Calculated properties

- CaBi2 (space group #63): vdW-DF3-opt2 E_f -0.59 eV atom⁻¹
- chalcopyrite AgAlS2 (space group I-42d): optB88-vdW E_f -0.87 eV atom⁻¹
- B33 ZrPd: BEEF-vdW, with its ensemble's spread E_f -0.60 eV atom⁻¹; vs experimental value: ZrPd (Cm): formation enthalpy = -122.6 kJ/mol (high-temperature mixing calorimetry at 1400 K)
- EuBiW2O9 (space group #62): r²SCAN, corrected for spin-orbit coupling E_f -2.33 eV atom⁻¹
- NbIr (space group P4/mmm): rev-vdW-DF2 E_f -0.55 eV atom⁻¹
- Sb2O5 (space group #15): LDA E_f -1.56 eV atom⁻¹; vs experimental value: formation enthalpy = -232 kcal/mol (298 K)
- η-AuSn4 (space group Ccce): vdW-DF-cx E_f -0.09 eV atom⁻¹; vs experimental value: AuSn4 (Aea2): formation enthalpy = -39.5 kJ/mol (by solution calorimetry)
- NaYbS2 (space group #166): LDA E_f -1.66 eV atom⁻¹
- In4Te3 (space group #58): revPBE E_f -0.30 eV atom⁻¹; vs experimental value: formation enthalpy = -235.5 kJ/mol, or -0.3487 eV/atom (powder, 298.15 K, bomb calorimetry of the reaction with Te to InTe)
- B6O (space group #166): PBE0 E_f -0.74 eV atom⁻¹
- rock-salt NaBr (space group #225): SCAN E_f -1.79 eV atom⁻¹; vs experimental value: formation enthalpy = -361.4 kJ/mol (B1, 298 K)
- MoPt2-type VPt2: OFR2 E_f -0.59 eV atom⁻¹; vs experimental value: formation enthalpy = -111.6 kJ/mol, or -0.3856 eV/atom (direct synthesis calorimetry at 1473 K)
- BaB6 (space group Pm-3m): r²SCAN+rVV10 E_f -0.52 eV atom⁻¹; vs experimental value: formation enthalpy = -79.6 kcal/mol (298 K)
- Rb3Sb2Br9 (space group P-3m1): AM05 E_f -1.13 eV atom⁻¹
- mullite-type BiMn2O5: revPBE+D3 (remark: D3 may have made this false) E_f -1.57 eV atom⁻¹
- hexagonal Laves phase LaOs2: PBEsol E_f -0.01 eV atom⁻¹
- RbSc(SeO3)2 (space group P63mc): PBE E_f -1.75 eV atom⁻¹
- L12 ZrRh3 (space group #221): PBEsol E_f -0.70 eV atom⁻¹
- rhombohedral GaF3: vdW-DF3-opt2 E_f -2.71 eV atom⁻¹; vs experimental value: formation enthalpy = -1163 kJ/mol (hexagonal)
- CsPbI2Br (space group Pnma): HSE06 E_f -1.24 eV atom⁻¹
- Li2In2GeSe6 (space group Cc): r²SCAN+rVV10 E_f -0.82 eV atom⁻¹
- langasite-type Ca3Ga3TaSi2O14: optB88-vdW E_f -2.88 eV atom⁻¹
- Ni2MnGa (space group #225): RPBE E_f -0.29 eV atom⁻¹; vs experimental value: formation enthalpy = -119.2 kJ/mol (298 K, direct reaction calorimetry)
- As2O5 (space group #19): PET-OMATPES (a learned potential that was trained on r²SCAN), at its own relaxed structure and not DFT's E_f -1.19 eV atom⁻¹; vs experimental value: formation enthalpy = -217.9 kcal/mol (291 K)
- D024 TiPd3 (space group #194): revPBE E_f -0.64 eV atom⁻¹; vs experimental value: formation enthalpy = -260 kJ/mol, or -0.674 eV per atom
- D022 TiAl3 (space group #139): PET-OMATPES (a learned potential that was trained on r²SCAN), at its own relaxed structure and not DFT's E_f -0.43 eV atom⁻¹; vs experimental value: formation enthalpy = -34 kcal/mol
- cerussite (PbCO3) (space group Pnma): RPBE E_f -1.29 eV atom⁻¹; vs experimental value: formation enthalpy = -699.2 kJ/mol (cerussite, 298.15 K)
- AgTe (space group #62): r²SCAN, corrected for spin-orbit coupling E_f -0.06 eV atom⁻¹
- SrFe12O19 (space group #194): revPBE+D3 (remark: D3 may have made this false) E_f -1.34 eV atom⁻¹
- Heusler Pd2TiSn (space group #225): LAK E_f -0.44 eV atom⁻¹
- Ba3ThSe7 (space group #44): rev-vdW-DF2 E_f -1.70 eV atom⁻¹
- rutile-type MnF2: BEEF-vdW E_f -2.63 eV atom⁻¹; vs experimental value: formation enthalpy = -190 kcal/mol, or -2.75 eV/atom (298 K)